Calculated properties

HSE06 predicts that a neutral Ga vacancy (site 2 of 4) in Ga4N3As (space group Pmn21) (32-atom cell, from the pure elements) (remark: doubtful: it includes the strain energy of another functional's geometry) has a formation energy of 5.12 eV. PBEsol predicts that a (10-10)-oriented surface of Al3Pd4Zr (space group R-3m) (6.3 Å film) has a calculated band gap of 0.00 eV. SevenNet-l3i5 (machine-learned potential) predicts that a neutral Ba vacancy in Ba2ScTaO6 (space group P4/mmm) (30-atom cell, from the pure elements) has a formation energy of 7.62 eV. r2SCAN predicts that a Ru atom occupying a Mo lattice site (Ru_Mo) in MoCuO4-III (1 in 4) (remark: not the ground state; doubtful) has a substitution energy of 4.98 eV. As measured, undoped MgSiO3 (enstatite, Pbca) has a band gap of 8.8 eV (300 K, normal-incidence specular reflectance). HSE06 predicts that a Sb atom occupying a Si lattice site (Sb_Si) in high-pressure clinoenstatite (MgSiO3) (space group C2/c) (25% Sb) has a calculated widest gap near the Fermi level of 2.238 eV, a calculated gap between filled and empty levels of 1.274 eV, a net spin moment of the cell of 1 μB and a largest spin moment on one atom of 0.204 μB. OFR2 predicts that a neutral Sr-on-Sb antisite in SrAu4Sb (space group F-43m) (24-atom cell, from the pure elements) (remark: doubtful: it includes the strain energy of another functional's geometry) has a formation energy of -1.91 eV. r2SCAN gives a Ga atom occupying a Ge lattice site (Ga_Ge) in LaGe (space group Pnma) (12.5% Ga) a density of states within about 0.4 eV of the Fermi level of 0.752 states/eV per atom. HSE06 gives a (110)-oriented surface of Nb3Ta5 (space group P4/mmm) (4.6 Å film) (remark: doubtful: it includes the strain energy of another functional's geometry) a surface energy of 2.45 J/m². MACE-MPA-0 (machine-learned potential) gives Zr6C2N3O (space group C2/m) a transverse speed of sound in a polycrystal of 4.522 km/s and an elastic Debye temperature of 645.1 K. optPBE-vdW predicts that Co4FeMn5 (space group P4/mmm) (remark: doubtful: it includes the strain energy of another functional's geometry) has a formation energy of 0.00 eV per atom. rVV10 predicts that a Ba atom occupying a Ca lattice site (Ba_Ca) in Pd2CaSb (space group Pnma) (1 in 8) (remark: doubtful: it includes the strain energy of another functional's geometry) has a substitution energy of 0.08 eV. In experiments on MoBaO4 (I41/a), the optical gap is 4.43 eV (at an unstated temperature, by optical absorption, on a single crystal). r2SCAN gives a Sr atom occupying a Ba lattice site (Sr_Ba) in scheelite-type MoBaO4 (space group I41/a) (12.5% Sr) a calculated widest gap near the Fermi level of 4.446 eV and a calculated gap between filled and empty levels of 4.446 eV. OFR2 gives MoNbC2 (space group P-62m) a volume of 10.9 Å³ per atom. HSE06+D3(BJ) gives Cd2HgO3 (space group Cc) (remark: doubtful: it includes the strain energy of another functional's geometry) an energy of mixing from HgO and CdO in the C2/c structure of 31.93 meV/atom. PBEsol gives the (101) surface of CaNi4Sn2 (space group I4/mcm) (5.4 Å film) a density of states within about 0.2 eV of the Fermi level of 0.823 states/eV per atom. r2SCAN+SOC gives Hg substituting for Al in GaAlSb2 (space group I-42d) (1 in 10) a calculated widest gap near the Fermi level of 0.773 eV and a calculated gap between filled and empty levels of 0.000 eV. v2-sregTM gives hexagonal U2N3 a density of states within about 0.4 eV of the Fermi level of 0.838 states/eV per atom, a spin polarisation near the Fermi level of 75.81 % and a largest spin moment on one atom of 1.518 μB. DD-RSH-CAM gives Si substituting for B in Al2BAs3 (space group I-4m2) (1 in 5) (remark: doubtful) a net spin moment of the cell of 0.250 μB and a largest spin moment on one atom of 0.023 μB. HSEsol predicts that a (11-20)-cut slab of Ag2LaCa2Ge2 (about 11 Å thick (on the ordered crystal's own axes), with Cu for the outermost Ag) has a calculated band gap of 0.00 eV. PBEsol gives a (110)-oriented surface of BeSiSb2 (space group I-42d) (6.1 Å film) a work function of 4.78 eV. r2SCAN-L gives TaCu5AgRh (space group P4/mmm) (remark: doubtful: the cells may differ in a second way, such as a distortion that only some of them made, so their differences needn't come from the stated change) a density of states within about 0.4 eV of the Fermi level of 0.671 states/eV per atom. HSE06 gives CrKSeTe (space group R3m) a magnetic moment of 0.75 μB per atom. LDA gives Ni3Fe2Mn (space group P4/mmm) a density of states within about 0.2 eV of the Fermi level of 1.122 states/eV per atom, a spin polarisation near the Fermi level of 16.01 % and a largest spin moment on one atom of 2.399 μB. PBEsol+D3 predicts that a (100)-oriented surface of Sr2TeH2 (space group I4/mmm) (12.3 Å film) (remark: doubtful: it includes the strain energy of another functional's geometry) has a surface energy of 1.00 J/m². MS-PBEl gives BaPd2Al (space group Pmmn) a density of states within about 0.2 eV of the Fermi level of 0.364 states/eV per atom. In the lab, Ga2MnS4 (C2/c) shows a volume of 20.77 Å³/atom (diffraction). rev-vdW-DF2 predicts that Ga2MnS4 (space group R3m) has a volume of 20.3 Å³ per atom. r2SCAN+SOC predicts that a neutral vacant C site (Va_C) (next to 2 Ti, 3 V and 1 Zr) in V3Ti2ZrC6 (space group P-1) (24-atom cell, from the pure elements) (remark: doubtful: it includes the strain energy of another functional's geometry) has a formation energy of 0.40 eV. r2SCAN predicts that a neutral vacant Sn site (Va_Sn) in Bi2SnCd (space group I-42d) (32-atom cell) has a mean outward shift of the defect site's first shell of neighbours of -0.550 Å and a largest shift of a host atom of 0.560 Å. HSE06 predicts that a Cd atom occupying an Ag lattice site (Cd_Ag) (site 4 of 4) in Al3Ag5Sr2 (space group C222) (1 in 15) has a density of states within about 0.4 eV of the Fermi level of 0.282 states/eV per atom. PBEsol gives a neutral Zr antisite on the Pd site (Zr_Pd) (site 1 of 4) in Pd9Zr2Y (space group P4/mmm) (24-atom cell) a density of states within about 0.4 eV of the Fermi level of 0.425 states/eV per atom. r2SCAN+SOC predicts that Al5Ga3N4P4 (space group Pm) has a calculated gap between filled and empty levels of 0.154 eV. r2SCAN predicts that a (110)-oriented surface of Pd4TaMg3 (space group P4/mmm) (10.3 Å film) (remark: doubtful) has a density of states within about 0.2 eV of the Fermi level of 0.448 states/eV per atom.